First-principles data

monoclinic hafnium titanium chromium nitride (Hf$_2$Ti$_2$CrN$_4$) (Cm) by r2SCAN → total magnetic moment per atom 0.1 Bohr magnetons per atom
rhombohedral zirconium tantalum molybdenum carbide (Zr$_2$TaMoC$_4$) (R3m) by SevenNet-l3i5 (machine-learned potential) → cell volume per atom 12 A^3/atom
Ti8SiC3 (R-3m), Ta substituting for Ti (3-fold site), 1 in 16 by PBEsol → substitution energy 0.3 eV
trigonal TlYGeBr$_6$ (P312), neutral Tl interstitial (Tl$_\text{i}$), 27-atom cell by HISS → calculated width of the largest electronic gap close to E$_F$ 3.370 eV, M$_{tot}$ per cell 1 μB, maximum site-projected spin moment 0.248 μB
trigonal Zn$_3$Mg$_3$S$_4$Se$_2$ (P3m1) by r2SCAN → a-axis length 3.971 Å, lattice parameter c 19.52 Å
tetragonal Cr-Rh-Sn compound CrRh$_6$Sn (P4/mmm) by r2SCAN → a-axis length 3.847 Å, lattice parameter c 7.712 Å
Zr6CuSb2 (P-62m), In substituting for Sb, 25% In by LDA → DOS within ~0.4 eV of E$_F$ 1.030 states/eV per atom
tetragonal Mg-Ta-Pd compound Mg$_3$TaPd$_4$ (P4/mmm), Hf-for-Ta substitution (Hf$_\text{Ta}$), 1 in 4 by mTASK → DOS within ~0.4 eV of E$_F$ 0.386 states/eV per atom
monoclinic strontium calcium sulfide (SrCa$_4$S$_5$) (C2/m), (100) surface plane, 11.6 Å film by WC → IP 4.1 eV
Ag2CdSiS4 (Pmn21) by DD-PBE0 → calculated width of the largest electronic gap close to E$_F$ 2.335 eV, calculated energy of the lowest unoccupied state relative to the highest occupied state 2.335 eV [experimental value: band gap 2.56 eV (powder, diffuse reflectance)]
(0001)-oriented hexagonal Ta-Zn compound TaZn$_3$ surface (P6$_3$/mmc), 15.5 Å film by PBEsol → vacuum work function 4.3 eV
(100)-oriented orthorhombic BiAgSF$_2$ surface (Cmcm), 5.7 Å film by HISS+SOC → calculated energy gap 3.7 eV
trigonal Ag-Cu-Al compound Ag$_2$Cu$_5$Al$_5$ (P3m1) by PET-OMat-S (machine-learned potential) → polycrystalline shear modulus in the Voigt-Reuss-Hill approximation 29.31 GPa, Hill Young's modulus E$_H$ 80.27 GPa, elastic constant C$_{11}$ 137.3 GPa, elastic constant C$_{12}$ 83.21 GPa, elastic constant C$_{13}$ 75.47 GPa, elastic constant C$_{33}$ 184.0 GPa
(110)-oriented cubic Sc-Pt-Pd compound Sc$_2$PtPd surface (Fm-3m), 13.8 Å film by r2SCAN → mean nearest-neighbour distance 2.774 Å, vertical distance between the film's topmost and bottommost nuclei 11.68 Å, shortest nearest-neighbor distance 2.660 Å
MgPt2Ga (P63/mmc), neutral Mg-on-Ga antisite, 32-atom cell by r2SCAN → DOS within ~0.4 eV of E$_F$ 0.368 states/eV per atom
Ti7Cu3Al4 (P4mm) by MACE-MPA-0 (machine-learned potential) → polycrystalline shear modulus in the Voigt-Reuss-Hill approximation 54.40 GPa, Hill Young's modulus E$_H$ 142.4 GPa, elastic constant C$_{11}$ 181.7 GPa, elastic constant C$_{12}$ 78.82 GPa, elastic constant C$_{13}$ 108.5 GPa, elastic constant C$_{33}$ 161.4 GPa
hexagonal YMn6Ge6 (P6/mmm, hexagonal) by LDA → DOS within ~0.4 eV of E$_F$ 0.542 states/eV per atom, spin polarization near E$_F$ 4.17 %, maximum site-projected spin moment 2.289 μB [experimental value: ordered moment 1.98 μB (for Mn, 2 K, neutron diffraction)]
monoclinic zinc molybdenum oxide (Zn$_3$Mo$_2$O$_9$) (P2$_1$/m), H-for-O substitution (H$_\text{O}$) (site 7 of 7), 1 in 18 by HSE06 (remark: doubtful: two programs disagree under PBEsol) → maximum site-projected spin moment 0.462 μB
α-cesium perrhenate (I4$_1$/amd) by r2SCAN → cell volume per atom 21 A^3/atom
Pd2AgCuIn (R3m), Hg substituting for Ag, 1 in 7 by r2SCAN → a-axis length 2.939 Å, lattice parameter c 32.59 Å, average bond length at the dopant site (12 nearest neighbors) 2.884 Å, ΔV/V (per-atom volumes) 0.698 %
tetragonal Ru$_2$PO$_5$ (I4$_1$/amd) by PBEsol+DMFT → calculated energy gap 0.0 eV
monoclinic aluminum gallium sulfide (Al$_2$GaS$_3$) (C2/m) by rev-vdW-DF2 → orientationally averaged effective hole mass (harmonic average) 1.797 m₀, mixing enthalpy with respect to C2/m GaS and C2/m AlS -9.764 meV atom⁻¹
RhAsP (P1), neutral P vacancy (site 2 of 2), 36-atom cell, from the pure elements by PBEsol → formation energy E$_f$ 3.2 eV
orthorhombic scandium aluminum nitride (Sc$_5$Al$_3$N$_8$) (Pmmm), C-for-N substitution (C$_\text{N}$) (site 5 of 5), 12.5% C by HSE06 → calculated energy of the lowest unoccupied state relative to the highest occupied state 0.000 eV